crystal  symmetry  method  atomic volume [Å³ per atom]  observed
Si₉C₉F  P3̄m1  r²SCAN+rVV10  10  -
π-stannous selenide  -  r²SCAN+rVV10  28  SnSe (Fm-3m): volume = 27.27 Å³/atom (diffraction)
CuSb₃₁O₄₈  P1  HSE06 hybrid DFT  18  -
Sn9Sb6OSe2  Cm  r2SCAN meta-GGA  29  -